Computed values

Zr5Pb3 intermetallic (space group P63/mcm, No. 193) was studied in MACE-MPA-0 (a learned potential that was trained on PBE), at its own relaxed structure and not DFT's, where its atomic volume equals 24.0 Å3/atom. Experimentally, it has a volume of 23.04 Å³/atom (diffraction).

Within rVV10, ZnEu2Ge2OS6 (space group P-421m, No. 113) is found to have an atomic volume of 22.8 Å3/atom.

B2 MgAg (space group Pm-3m) was studied in revPBE+D3, where its elastic modulus C33 equals 99.5 GPa, its elastic modulus C44 equals 64.8 GPa and its elastic modulus C66 equals 64.8 GPa. In the lab, MgAg (Pm-3m) shows a C44 of 51.7 GPa (beta', single crystal, 77 K).

europium boride (EuB6) (space group Pm-3m, No. 221) was studied in AM05, where its effective isotropic shear modulus μ equals 106 GPa, its E (polycrystalline average) equals 260 GPa, its Poisson coefficient ν in the isotropic approximation equals 0.226, its elastic modulus C11 equals 453 GPa, its elastic modulus C12 equals 10.2 GPa and its elastic modulus C13 equals 10.2 GPa. When it is measured, the C11 is 415 GPa (single crystal, 200 K, ultrasonic) and the C12 is 42 GPa (single crystal, 200 K, ultrasonic).

rhenium boride (Re3B) (space group Cmcm, No. 63) was studied in HSE06+D3, where its lattice parameter along the a axis equals 2.858 Å, its b equals 9.236 Å and its lattice constant c equals 7.193 Å. When Re3B (Cmcm) is measured, a = 2.89, b = 9.313, c = 7.258 Å (diffraction, on the paper's own axes).

samarium aluminum oxide (SmAlO3) (space group Pnma, No. 62) was studied in DFT (PBEsol), where its lattice parameter along the a axis equals 5.293 Å, its b equals 7.458 Å and its lattice constant c equals 5.270 Å. Experiment gives SmAlO3 (Pnma) a = 5.29, b = 7.474, c = 5.291 Å (diffraction, on the paper's own axes).

rock salt LiBr was studied in r²SCAN+rVV10, where its atomic volume equals 20.1 Å3/atom. Experimentally, it has a volume of 20.81 Å³/atom (diffraction).

Within PBE+D3, LuCd4O(BO3)3 (space group Cm) is found to have a lattice parameter along the a axis of 7.956 Å, a b of 15.802 Å, a lattice constant c of 3.459 Å and a crystallographic angle β of 99.74 deg.